First-principles data

1T-TiSSe (P3m1) by rev-vdW-DF2 -> average DOS within approximately ±0.2 eV of the Fermi level 0.235 states/eV per atom, ⟨v_F⟩ 3.502 10⁵ m/s, Hill shear modulus 27.08 GPa, polycrystalline Young's modulus (Hill) 65.78 GPa, C11 121.2 GPa, C12 26.54 GPa
Co3Ni2Ru (P-3m1) by rev-vdW-DF2 -> average DOS within approximately ±0.2 eV of the Fermi level 1.327 states/eV per atom, degree of spin polarisation around E_F -44.59 %, maximum atom-resolved spin moment 1.658 μ_B
NiFe (C2/m), (001) in-plane biaxial strain of +1.5% by LDA -> average DOS within approximately ±0.2 eV of the Fermi level 0.848 states/eV per atom, ⟨v_F⟩ 3.097 10⁵ m/s, degree of spin polarisation around E_F -62.55 %, maximum atom-resolved spin moment 2.710 μ_B [experiment: unstrained NiFe (alloy, Fm-3m): ordered moment = 2.6 μB (for Fe, neutron diffuse scattering)]
L12 LaSn3, +1.5% axial strain in the [001] direction by LDA (remark: doubtful) -> average DOS within approximately ±0.2 eV of the Fermi level 0.609 states/eV per atom, ⟨v_F⟩ 5.969 10⁵ m/s
Co4HfZrSi4 (P4/mmm), +3.6% axial strain in the [110] direction by r2SCAN+rVV10 -> average DOS within approximately ±0.2 eV of the Fermi level 0.571 states/eV per atom
Ni2SeTe, two-dimensional (2D) nanosheet, uniaxial strain of +1.2% parallel to the shortest primitive vector by PBE -> average DOS within approximately ±0.2 eV of the Fermi level 0.968 states/eV per atom, strain energy per atom 0.539 meV atom⁻¹, in-plane uniaxial stress (+ tensile, − compressive) 0.466 N/m
PdPtSe2 (R3m) by PBEsol -> average DOS within approximately ±0.2 eV of the Fermi level 0.552 states/eV per atom, ⟨v_F⟩ 6.350 10⁵ m/s
bcc Au by AM05 -> average DOS within approximately ±0.2 eV of the Fermi level 0.280 states/eV per atom, ⟨v_F⟩ 14.10 10⁵ m/s, C11 163.5 GPa, C12 172.9 GPa, C44 73.59 GPa
HfZrSiGe (Pm), (001) in-plane biaxial strain of +2% by WC -> average DOS within approximately ±0.2 eV of the Fermi level 0.307 states/eV per atom
CuFeSe2 (P3m1), (0001) in-plane biaxial strain of +1.5% by LDA -> average DOS within approximately ±0.2 eV of the Fermi level 1.170 states/eV per atom, ⟨v_F⟩ 1.787 10⁵ m/s, degree of spin polarisation around E_F -40.86 %, maximum atom-resolved spin moment 3.047 μ_B
RbNb2O5 (Cmmm) by SCAN -> average DOS within approximately ±0.2 eV of the Fermi level 0.213 states/eV per atom
Li4NbO4 (I4/m) by revTPSS (remark: doubtful) -> average DOS within approximately ±0.2 eV of the Fermi level 0.028 states/eV per atom